Computed values

crystal  symmetry  case  method  remark  result  experimental value
NiGe  -  (001) film, about 9 Å thick  r²SCAN  -  work function 4.62 eV  -
GaTi  R-3m  -  PBEsol  -  mean density of states in a window of roughly ±0.4 eV centred on E_F 1.164 states/eV per atom  -
ordered Hf0.5Ti0.5O2  #119  (100) surface plane, 3.9 Å slab  HSE06  -  calculated VBM–CBM gap 5.33 eV  Hf0.5Ti0.5O2 (orthorhombic, Pbcn): optical gap 3.42 eV (film, annealed, indirect allowed transition, XPS Hf:Ti 0.38:0.62, optical absorption)
CdZnO2  R-3m  -  r2SCAN+SOC  doubtful: the average over energy may be far from the value at the Fermi level itself, and can even change the other way  mean density of states in a window of roughly ±0.4 eV centred on E_F 0.007 states/eV per atom  -
ordered Mg0.625Zn0.375O  #2  -  PBE  -  a-axis lattice constant 3.030 Å; b 6.765 Å; c 8.016 Å  -
BaCd2SbBi  #156  (11-20) surface plane, 7.4 Å slab  SevenNet-l3i5 (machine-learned potential)  -  surface energy σ 0.30 J m-2  -
PdCo2Si6  #164  (10-10) surface plane, 9.8 Å slab  optB86b-vdW  -  calculated VBM–CBM gap 0.00 eV  -
rock-salt HfN  #225  (001) surface plane, 9.0 Å slab  r²SCAN  -  surface energy σ 1.72 J m-2  -
4H-Ge  -  -  HSEsol  -  calculated gap between the highest occupied and lowest unoccupied levels 0.113 eV  -
Y4Bi3Sb  #221  neutral Sb-site vacancy, pure-element reservoirs, 32-atom supercell  PBE  -  formation energy 3.22 eV  -
CaZn2Sb2  #164  (11-20) surface plane, 8.8 Å slab  PBEsol  -  calculated min. direct gap 0.770 eV  bulk CaZn2Sb2 (P-3m1): band gap 0.26 eV (polycrystal, thermal gap from the Seebeck maximum)
Cu6SeS5  #156  neutral S-site vacancy (site 2 of 5), supercell size: 36 atoms  LDA  -  mean density of states in a window of roughly ±0.4 eV centred on E_F 0.373 states/eV per atom  -
schiavinatoite (BNbO4)  -  (110) surface plane, 4.4 Å slab  PBE  -  electron affinity 5.21 eV  -
ordered ZnS0.5Te0.5  #156  (11-20) surface plane, 8.1 Å slab  PBE  -  electron affinity 3.41 eV  -
wurtzite CdO  -  neutral Cd-site vacancy, biaxially strained by -1% in the (0001) plane, supercell of 36 atoms, cadmium-rich  PBEsol  -  formation energy 4.91 eV  -
Bi2Sb2Se3Te3  P-1  neutral Bi-on-Sb antisite, 30-atom cell, from the pure elements  MACE-MPA-0+D3(BJ) (machine-learned potential)  -  formation energy -0.27 eV  -
YCuAs2  P4/nmm  (100) surface, 5.8 Å film  PBEsol  doubtful  mean density of states in a window of roughly ±0.2 eV centred on E_F 0.429 states/eV per atom  -
LaBO3  -  thin film exposing the (010) face, ca. 8 Å thick, outermost oxygen exchanged for sulfur  PBEsol  -  electron affinity 3.40 eV  -
TiSb2  -  (101) film, about 11 Å thick, with Sn for the outermost Sb  PBEsol  -  work function 4.09 eV  -
AgHgAsS3  #9  neutral Hg-site vacancy, supercell size: 36 atoms  r²SCAN  -  avg. 1NN radial relaxation around the defect (+ outward, − inward) 0.099 Å; maximum displacement of a host atom from its unrelaxed position 0.612 Å  -
AuCu3Sn4  #164  (10-10) surface plane, 10.8 Å slab  MACE-MPA-0 (machine-learned potential)  -  surface energy σ 0.58 J m-2  -
Al  Fm-3m  neutral H interstitial, 27-atom cell  PBE  -  maximum displacement of a host atom from its unrelaxed position 0.104 Å  -
B20 RuGe  #198  (001) surface plane, 9.7 Å slab  WC  -  work function 4.71 eV  -
PtNi4  #12  (100) surface plane, 3.6 Å slab  MACE-MPA-0 (machine-learned potential)  -  surface energy σ 1.91 J m-2  -